Computed values

LiGa2SbSe2 (I-4m2), (100) surface
functional: r2SCAN+rVV10
specific surface energy: 0.59 J m⁻²

Al$_2$BFeRh$_4$ (Amm2, no. 38)
functional: a learned potential, on a structure that the potential relaxed and DFT didn't
volume after relaxation with a machine-learning interatomic potential instead of DFT: 12.41 Å^3/atom
MLIP formation energy (MLIP-relaxed structure, no DFT relaxation): -0.632 eV per atom
MLP-predicted formation energy with respect to competing phases for a structure relaxed by the MLP only, without DFT: 77 meV/atom

AgAuIn$_2$Te$_4$ (P$\bar{4}$2m, no. 111)
functional: r2SCAN meta-GGA
crystal density: 6.26 g/cc
signed distance to the hull of all other phases (positive above): 10 meV/atom
cohesive energy of the solid: 2.87 eV per atom

CrO$_6$Pt$_2$Ti (Pm, no. 6)
functional: r2SCAN+U
cell volume per atom: 10.8 Å^3/atom

B$_2$F$_2$O$_3$Sr (P321, no. 150)
functional: HSE06 hybrid DFT
theoretical energy gap: 9.05 eV

CaMnO$_6$YZr(001) (Cc, no. 9)
functional: r2SCAN meta-GGA
specific surface energy: 1.18 J m⁻²

Al$_2$Ni$_2$O$_5$ (Pmma, no. 51)
functional: r2SCAN+U
cell volume per atom: 9.4 Å^3/atom

BMnO$_5$Y (P2$_1$/c, no. 14)
functional: r2SCAN+U
magnetization M: 0.00 μ_B/atom

CdNiPd$_2$Rh$_2$Zn$_4$ (P4/mmm, no. 123)
functional: r2SCAN meta-GGA
shear modulus G: 65 GPa
E: 172 GPa

NaRh2NbO6 (Pnma)
functional: r2SCAN meta-GGA
cell volume per atom: 11.4 Å^3/atom

CdHoMnO$_6$Sc (Pc, no. 7)
functional: r2SCAN+U
remark: 4f moments left out
largest atom-resolved magnetic moment: 2.60 μ_B
saturation magnetisation μ_0M_s: 0.00 T
E(lowest non-FM order) − E(FM): -3 meV per magnetic atom

C$_5$Nb$_5$Zr(010) (C2/m, no. 12)
functional: r2SCAN meta-GGA
specific surface energy: 1.77 J m⁻²

As$_4$Ba$_3$Ni$_3$ (Imm2, no. 44)
functional: r2SCAN meta-GGA
crystal density: 6.22 g/cc
signed distance to the hull of all other phases (positive above): 132 meV/atom
cohesive energy of the solid: 3.93 eV per atom
Fermi-level density of states: 0.74 per eV per atom

AlN$_6$Ta$_3$ (P$\bar{4}$m2, no. 115)
functional: r2SCAN meta-GGA
magnetization M: 0.00 μ_B/atom

NbTc$_2$ (I4/mmm, no. 139)
functional: r2SCAN meta-GGA
magnetization M: 0.00 μ_B/atom

B$_8$Zr (Cm, no. 8)
functional: r2SCAN meta-GGA
cell volume per atom: 8.2 Å^3/atom

CaO$_4$Sm$_2$ (Pbam, no. 55)
functional: r2SCANh
ΔE$_f$: -3.52 eV per atom

GeHf$_2$NiTe$_5$ (Cmcm, no. 63)
functional: r2SCAN+rVV10
ΔE$_f$: -0.57 eV per atom

Zn3WO5 (Cmc21)
functional: r2SCAN meta-GGA
cell volume per atom: 11.9 Å^3/atom

SeTa (P1, no. 1)
functional: r2SCAN+rVV10
remark: the magnetic order is undecided
largest atom-resolved magnetic moment: 0.36 μ_B
saturation magnetisation μ_0M_s: 0.01 T
abs(P(E$_F$)): 2 %
E(lowest non-FM order) − E(FM): -1 meV per magnetic atom

AlNbO$_4$ (aluminum orthoniobate) (P2/c, no. 13)
functional: r2SCAN meta-GGA
crystal density: 5.07 g/cc
cohesive energy of the solid: 6.64 eV per atom

BiCl$_8$Ta (C2/c, no. 15)
functional: rev-vdW-DF2
crystal density: 3.58 g/cc
signed distance to the hull of all other phases (positive above): 65 meV/atom

ordered GeSe$_{0.75}$S$_{0.25}$(1$\bar{1}$2) (P$\bar{1}$, no. 2)
functional: r2SCAN+rVV10
specific surface energy: 0.33 J m⁻²

O$_4$TiTl$_4$ (P4$_2$/n, no. 86)
functional: r2SCAN meta-GGA
magnetization M: 0.00 μ_B/atom

Fe$_2$SiO$_4$ (iron(II) orthosilicate) (R3m, no. 160)
functional: r2SCAN meta-GGA
shear modulus G: 79 GPa
E: 209 GPa
measured: Fe2SiO4 (Pnma): shear modulus 50.7 GPa (295 K, Voigt-Reuss-Hill average of measured elastic constants), Young's modulus 141 GPa (296 K, from the bulk modulus and Poisson's ratio measured by Chung)

CoPd2ZrO6 (P-1)
functional: r2SCAN+U
ΔE$_f$: -1.70 eV per atom

BiCo$_2$Pd (P3, no. 143)
functional: r2SCAN+rVV10
remark: the magnetic order is undecided
largest atom-resolved magnetic moment: 1.96 μ_B
saturation magnetisation μ_0M_s: 0.62 T
abs(P(E$_F$)): 35 %
E(lowest non-FM order) − E(FM): 0.0 meV per magnetic atom

SrCoMoN3 (P21/c)
functional: r2SCAN meta-GGA
remark: the magnetic order is undecided
largest atom-resolved magnetic moment: 1.41 μ_B
saturation magnetisation μ_0M_s: 0.00 T

Ag2TaXeF11 (Cm)
functional: r2SCAN+rVV10
theoretical energy gap: 0.57 eV

Al$_3$FePd$_2$ (P$\bar{3}$m1, no. 164)
functional: DFT-LDA
magnetization M: 0.00 μ_B/atom

AsBaNSn$_2$ (P2$_1$/c, no. 14)
functional: r2SCAN meta-GGA
theoretical direct gap E$_g$^dir: 0.52 eV

CCu$_9$F$_6$O$_{32}$Si$_{12}$ (P$\bar{1}$, no. 2)
functional: r2SCAN+U+rVV10
shear modulus G: 23 GPa
E: 58 GPa